Calculated properties

Compound; Symmetry; System; Theory; Remark; Result; measured
H₄MnAs₃NS₆; R3; +0.75% equibiaxial strain in (0001); HSE06; -; εzz (z normal to the (0001) plane) -0.468 %; -
Ti₂PtPdGa₂; P6̄m2; -; SevenNet-l3i5 (machine-learned potential); -; "Hill shear modulus 26.53 GPa; Young's modulus (Voigt–Reuss–Hill average) 75.37 GPa; C11 217.7 GPa; C12 169.7 GPa; C13 118.6 GPa; C33 192.8 GPa"; -
Pb₃HfMn₂O₉; P3̄m1; -; SCAN0; -; net spin moment 0.00 μ_B/atom; -
CaFeIrGe₂; I4̄m2; +1.5% equibiaxial strain in (100); PBEsol; -; V/N 17.2 Å³/atom; -
RhAgP₂O₈; C2/m; +1% equibiaxial strain in (001); r2SCAN; -; "spin polarisation in the vicinity of the Fermi level -21.86 %; largest atomic spin magnetic moment 0.439 μ_B; E(ε) − E(0) 1.112 meV per atom; avg. in-plane stress (+ = tension) 1.799 GPa"; -
Zr₂SeS; C2/c; -; TM; -; electronic density of states near the Fermi level (within about 0.4 eV) 0.602 states/eV per atom; -
CsRbK₂Sr₄Bi₄; I4mm; +1.6% equibiaxial strain in (001); WC; -; V/N 47.1 Å³/atom; -
Cd2HgS3; Imm2; -; MS2; doubtful: it includes the strain energy of another functional's geometry; enthalpy of formation -0.49 eV per atom; -
β-PbO; Pbcm; -1.6% uniaxial strain along [001]; rev-vdW-DF2; -; calculated Eg (direct) 2.238 eV; unstrained PbO (P4/nmm): smallest direct gap = 2.84 eV (300 K, optical absorption)
Rh3Co13; Cmm2; +1% biaxial strain in the (010) plane; PBEsol; -; "electronic density of states near the Fermi level (within about 0.4 eV) 1.146 states/eV per atom; spin polarisation in the vicinity of the Fermi level -25.37 %; largest atomic spin magnetic moment 1.676 μ_B; avg. in-plane stress (+ = tension) 4.685 GPa"; -
InMnGaCl6; P312; spins ferromagnetic; mBEEF; -; V/N 28.7 Å³/atom; -
Au₂SnBi; Pmmn; -; PET-OMat-S (machine-learned potential); -; enthalpy of formation -0.13 eV per atom; -
InGa₆Sb₇; R3; -; HSE06; -; "calculated Eg (direct) 0.631 eV; mh* (harmonic average over directions) 0.074 m0"; -
Cd₄HgS₄Te; Cm; +1.6% equibiaxial strain in (001); r2SCAN0; -; calculated band gap 1.91 eV; -
Nb3Ir; Pm-3n; +1% uniaxial strain along [111], other dimensions held; PET-OMAD-S (machine-learned potential); -; "E(ε) − E(0) 1.587 meV per atom; uniaxial stress σ (positive in tension) 2.965 GPa"; -
Ba₄Hf₃Se₁₀; I4/mmm; -; GW (G0W0@r2SCAN); -; calculated Eg (direct) 1.380 eV; -
Si₃Ge₇; I4̄m2; -; HSE06; -; calculated Eg (direct) 0.931 eV; -
AgBC4N4; P-43m; at 3 GPa; B1WC; -; calculated band gap 5.72 eV; -
CuIn₂S₄; I4̄; -; MACE-MPA-0 (machine-learned potential); -; lowest zone-center optical phonon frequency (negative if imaginary) 73.78 cm⁻¹; -
Rh₂Ni₃; Immm; -; PET-OMat-S (machine-learned potential); -; V/N 12.2 Å³/atom; -
Ca3SnF2; Cmcm; -; LDA; doubtful: it includes the strain energy of another functional's geometry; enthalpy of formation -2.46 eV per atom; -
AgInSe₂; Fd3̄m; -; MS1; doubtful: it includes the strain energy of another functional's geometry; enthalpy of formation -0.29 eV per atom; AgInSe2 (I-42d): formation enthalpy = -241.8 kJ/mol
C₇H₅NO₅; P1̄; +1.5% equibiaxial strain in (001); r2SCAN+D3(BJ)-ATM; -; V/N 9.8 Å³/atom; unstrained C7H5NO5 (P-1): volume = 10.21 Å³/atom (298 K, diffraction)
Ca₂SnGeO₆; I4/m; -; optB88-vdW; -; V/N 12.0 Å³/atom; -
ZrNbGe2; P-6m2; at 5 GPa; r2SCAN; -; "reflectance R at λ = 589 nm 43.19 %; refractive index at a wavelength of 589 nm 3.188; Im(ñ) at 589 nm 2.215; refractive index at a wavelength of 193 nm 1.946; Im(ñ) at 193 nm 1.972"; -
ScTaPt4Ga2; P-6m2; -; N12; -; electronic density of states near the Fermi level (within about 0.2 eV) 0.476 states/eV per atom; -
Y₃As₂Bi; P3̄m1; -; r2SCAN; -; enthalpy of formation -1.59 eV per atom; -
Cs₄PtO₄; C2/m; +1.5% equibiaxial strain in (001); r2SCAN; -; V/N 24.9 Å³/atom; -
SrZnIn; C2/m; -; PBEsol; -; V/N 25.7 Å³/atom; -
SrTaO₃; Pm3̄m; cell parameters taken from SrVO₃; PBEsol; -; electronic density of states near the Fermi level (within about 0.2 eV) 0.181 states/eV per atom; -
Sc₂CrCu₉; P4/mmm; -; PET-OMat-S (machine-learned potential); -; enthalpy of formation 0.05 eV per atom; -
HfVSi₄C₆; Cm; -; MS2; -; largest atomic spin magnetic moment 0.941 μ_B; -